When MoBiSrLiO6 (space group P21/m) is calculated with r²SCAN, the G is 14 GPa and the Young's modulus is 37 GPa.
Experiment gives AlMnCu2 (Fm-3m) a volume of 13.17 Å³/atom (diffraction). When L21 AlMnCu2 is calculated with PBEsol, the volume per atom is 12.5 Å³/atom.
We ran r²SCAN+U on V3Mn2Li4Sb3O16 (space group Cm) and found that its volume per atom is 11.3 Å³/atom.
When Ca23PtSb8(BO3)8 (space group P3) is calculated with r²SCANh (remark: the magnetic order is undecided), the magnetic moment is 0.01 μB/atom.
We ran r²SCAN+rVV10 on the (331) face of praseodymium rhodium telluride (PrRhTe) (space group F-43m) (remark: may be polar) and found that its specific surface energy is 1.23 J/m2.
When Au3Zn intermetallic (space group R-3m) is calculated with r²SCAN, the mass density is 16.25 g/cm³, the cohesive energy Ec is 3.03 eV per atom and the total DOS at the Fermi energy is 0.246 per eV per atom.
When HgBa2Na2Po2Te (space group R-3m) is calculated with r²SCAN+rVV10, the computed band gap is 1.41 eV.
We ran r²SCAN on K3InO3 (space group C2/m) and found that its G is 15 GPa and its Young's modulus is 40 GPa.